| Crystal | Symmetry | System | Theory | Remark | Result | experiment |
|---|---|---|---|---|---|---|
| In2Ga3As5 | I-4m2 | - | optB88-vdW | - | theoretical electronic band gap 0.00 eV | Ga0.6In0.4As (alloy, F-43m): band gap 0.9 eV (polycrystal, direct, n-type, extrapolated to 0 K, optical absorption) |
| RbKTl2Br4 | P2/m, No. 10 | - | PBEsol | doubtful | harmonic mean of the directional hole effective masses 1.097 m0 | - |
| Cs2CoClF5 | I4mm, No. 107 | - | PBEsol | - | maximum site-projected spin moment 0.772 μB | - |
| Ti2WAu | Ama2 | - | r2SCAN | - | formation energy from the elements -0.20 eV/atom | - |
| TaNbMn | Imma, No. 74 | - | PBEsol | - | density of electronic states g(E) within roughly 0.2 eV on either side of the Fermi level 0.926 states/eV per atom; spin polarization around the Fermi energy 15.90 %; maximum site-projected spin moment 0.813 μB | - |
| zinc blende copper(II) oxide | - | +2.4% uniaxial strain along [110] | MACE-MPA-0 (machine-learned potential) | - | frequency of the lowest Γ-point optical mode (negative values denote imaginary frequencies) 271.8 cm-1 | - |
| KBaSb | F-43m, No. 216 | - | SCAN | - | mean atomic volume 46.4 Å³ per atom | - |
| LiY2O3H | Immm, No. 71 | - | r2SCAN | - | transverse wave speed cT in a polycrystalline solid 4.514 km s⁻¹; ΘD (elastic) 682.4 K | - |
| ordered Ga0.8In0.2 | C2/m, No. 12 | - | r2SCAN | - | mean atomic volume 21.1 Å³ per atom | - |
| W3Ta | Pmm2, No. 25 | - | HSE06 | - | mean atomic volume 16.6 Å³ per atom | - |
| K3ClBr2 | P-3m1, No. 164 | - | r2SCAN | - | frequency of the lowest Γ-point optical mode (negative values denote imaginary frequencies) 59.50 cm-1 | - |
| tetragonal potassium azide | I4/mcm, No. 140 | -3% uniaxial strain along [100] | r2SCAN+D3(BJ) | - | mean atomic volume 15.7 Å³ per atom | unstrained KN3 (I4/mcm): volume 16.62 Å³/atom (diffraction) |